First-principles data

At the DFT-r2SCAN level, TaRuAs [F-43m] shows a formation energy of -0.52 eV/atom.
According to DFT-r2SCAN, PtSnS [Pca21] has a formation energy of -0.66 eV/atom.
According to r2SCAN+rVV10, ZnSrCl4 [No. 88] has a formation energy of -2.19 eV/atom.
According to DFT-r2SCAN, two-layer pseudowollastonite (CaSiO3) [C2/c] has a formation energy of -3.26 eV/atom. Experimentally, it has a formation enthalpy of -1628 kJ/mol, or -3.375 eV/atom (298 K, Kubaschewski's thermochemical tables).
According to DFT-r2SCAN, Ca2MgB2O6 [No. 12] has a formation energy of -3.05 eV/atom.
According to r2SCAN+rVV10, IrAgRb2Cl6 [No. 225] has a formation energy of -1.39 eV/atom.
According to r2SCAN+rVV10, LaTeCl [No. 129] has a formation energy of -2.36 eV/atom.
At the DFT-r2SCAN level, LiCuVO4 (lithium copper vanadate) [No. 74] shows a formation energy of -2.03 eV/atom.
At the DFT-r2SCAN level, PtP2O6 [No. 53] shows a formation energy of -1.82 eV/atom.
At the DFT-r2SCAN level, Zr6N5 [C2/m] shows a formation energy of -1.80 eV/atom.
According to r2SCAN+U, orthorhombic perovskite TiNdO3 has a formation energy of -3.53 eV/atom.
At the r2SCAN+U level, Al2MnTeO8 [No. 65] shows a formation energy of -2.28 eV/atom.